Calculated properties

At the optB86b-vdW level, WReS3Te (P3m1) (+1.12% shear strain between [0001] and [1-100]) shows a computed Eg of 0.00 eV.
According to BEEF-vdW, ScIrRhAl (I-4m2, no. 119) has a density of states within about 0.4 eV of the Fermi energy of 0.262 states/eV per atom.
At the MVS level, M-YTaO4 (C2/c, no. 15) (at 4.5 GPa) shows a computed Eg of 4.94 eV. In the lab, YTaO4 (C2/c) at ambient pressure shows a band gap of 5.0 eV (transmittance).
According to r2SCAN, Ag2O3 (Fdd2, no. 43) has a lowest optical phonon frequency at Γ (imaginary shown as negative) of 107.8 cm⁻¹, a Tr(κL)/3 at 300 K of 24.35 W/m·K and an isotropic average of the lattice thermal conductivity tensor at 300 K in the absence of isotopic disorder of 24.78 W/m·K.